Simulation summary

With DFT-r2SCAN, we obtain for CsSc₈Ge₂S₈ in No. 10 a magnetization M of 0.00 μ_B/atom. Calculations on a neutral vacant bismuth site in Pr₄YAu₂Bi in No. 140 with r2SCAN+rVV10 (remark: 4f moments left out) yield a vacancy-induced Δμ_tot of 0.00 μB. Calculations on Mg5CdO6 in C2/m with DFT-HSE06 yield a calculated VBM–CBM gap of 4.55 eV. With DFT-r2SCAN, we obtain for Zr₃Pt₂CuInSn₂ in No. 44 a magnetization M of 0.00 μ_B/atom. Calculations on CoBeB in No. 62 with DFT-r2SCAN yield a theoretical density of 5.88 g/cm³, a formation energy with respect to competing phases of 34 meV per atom, a cohesive energy of 5.13 eV/atom and a DOS at the Fermi level of 0.31 per eV per atom. With DFT-HSE06, we obtain for W₃TeSe₅ in No. 36 a calculated VBM–CBM gap of 1.37 eV. Calculations on cadmium on the indium site in Li₅Ag₄CuSc₆In₄O₂₀ in No. 12 with the study of a defect (r2SCAN, against HSE06's band edges) yield a mid-gap defect formation energy in the most favourable chemical-potential limit of -0.30 eV. With DFT-r2SCAN, we obtain for Co₄Ni₁₆OsPt₁₉ in No. 82 a theoretical density of 16.00 g/cm³, a formation energy with respect to competing phases of 21 meV per atom, a cohesive energy of 5.35 eV/atom and a DOS at the Fermi level of 0.79 per eV per atom. With r2SCAN+U, we obtain for Mg₃Mn₂O₆ in No. 12 a theoretical density of 4.06 g/cm³ and a formation energy with respect to competing phases of 28 meV per atom. With DFT-r2SCAN, we obtain for TiHgGa2 in P4/mmm a formation enthalpy of -0.19 eV/atom. Calculations on La₄O₄TeS in No. 164 with DFT-HSE06 yield a magnetization M of 0.00 μ_B/atom. Calculations on Y₄SiTe₃ in No. 65 with DFT-r2SCAN yield a formation enthalpy of -1.47 eV/atom. Calculations on boron nitride in No. 194 with DFT-r2SCAN yield a cell volume per atom of 9.3 Å³/atom. Measurements on BN (P63/mmc) find a volume of 9.04 Å³/atom (diffraction). Calculations on the (001) facet of Cu₂HgGeSeS₃ in No. 8 with DFT-r2SCAN yield a γ_surf of 0.35 J/m2. With DFT-r2SCAN, we obtain for CaPd4Al in Cmmm a theoretical density of 7.76 g/cm³, a formation energy with respect to competing phases of 38 meV per atom, a cohesive energy of 4.41 eV/atom and a DOS at the Fermi level of 0.37 per eV per atom. With DFT-r2SCAN, we obtain for Ba₃CaAl₈ in No. 51 a theoretical density of 3.54 g/cm³, a formation energy with respect to competing phases of 28 meV per atom, a cohesive energy of 3.36 eV/atom and a DOS at the Fermi level of 0.13 per eV per atom. Calculations on a hydrogen interstitial in Ca₅Cd₃O₈ in No. 166 with the study of a defect in DD-RSH-CAM (with r2SCAN+rVV10's lattice and size correction) yield an EC − ED of interstitial hydrogen (DD-RSH-CAM) of 0.33 eV, a defect acceptor level above the VBM (DD-RSH-CAM) of 4.66 eV, a distance of the deepest charge transition level from the closer band edge, calculated with DD-RSH-CAM of 0.33 eV and a DD-RSH-CAM formation energy of H_i⁺ at the VBM referenced to H₂ gas of -2.27 eV. Calculations on Cu₄HfW₃O₁₆ in No. 1 with DFT-r2SCAN yield a cell volume per atom of 10.8 Å³/atom. With the study of doping limits (r2SCAN+rVV10, against HSE06's band edges), we obtain for CdZnSb₂ in No. 19 a p-type pinning energy relative to the VBM of -0.58 eV and an n-type doping limit below the conduction band minimum of 0.15 eV. Calculations on Ba₄Au₂Sc₂HfO₈ in No. 139 with DFT-r2SCAN (remark: without LO-TO splitting) yield a maximum zone-center phonon frequency (no LO-TO splitting) of 761 1/cm. Calculations on CdSe2 in Pnnm with r2SCANh yield a calculated minimum direct band gap of 1.34 eV, a calculated Eg (with SOC) of 0.93 eV, a theoretical density of 5.90 g/cm³ and a formation energy with respect to competing phases of 79 meV per atom. With DFT-r2SCAN, we obtain for the (001) facet of MgUHf₂₂O₂₄N₁₆ in No. 6 a γ_surf of 1.36 J/m2. With DFT-r2SCAN, we obtain for the (110) facet of Nd₃Os₄Ge₁₃ in No. 223 a work function Φ of 4.22 eV. Calculations on NbO(AsO₄) in No. 85 with DD-r2SCANH with spin-orbit coupling yield a calculated VBM–CBM gap of 5.76 eV. With DFT-r2SCAN, we obtain for CaHg₂O₂ in No. 12 a calculated minimum direct band gap of 2.13 eV. With DFT-r2SCAN, we obtain for the (211) facet of NbV₂Si in No. 131 a work function Φ of 3.94 eV. Calculations on AgAlSiSe₄ in No. 82 with r2SCAN+rVV10 yield an elastic shear modulus of 17 GPa and a modulus of elasticity in tension of 44 GPa. Calculations on the (301) facet of K₂Pb₂O₃ in No. 199 with DFT-r2SCAN (remark: may be polar) yield a γ_surf of 0.53 J/m2. With r2SCAN+rVV10, we obtain for SrLa5W2O12Cl5 in P-1 a magnetization M of 0.00 μ_B/atom. With r2SCAN+rVV10, we obtain for tungsten hexafluoride in No. 62 a calculated VBM–CBM gap of 5.54 eV. With DFT-r2SCAN, we obtain for the (101) facet of La₄Ni₃IrAl₄ in No. 6 (remark: on the LaNi side of (101), C next to La, H to Ni) a r2SCAN dissociative adsorption energy of CH₄ (adjacent fragments) of -0.41 eV. With DFT-r2SCAN, we obtain for SrBi₂O₄ in No. 139 an elastic shear modulus of 23 GPa and a modulus of elasticity in tension of 58 GPa.